| formula | space group | case | theory | result | experiment |
|---|---|---|---|---|---|
| MgAl2SiO6 | P-3m1 | -3% equibiaxial strain in (0001) | r2SCAN | electron effective mass 0.49 m_e | - |
| Li4RhH4 | I4/m | - | PET-OMat-S (machine-learned potential) | volume 9 Å³/atom | volume = 9.18 Å³/atom (diffraction) |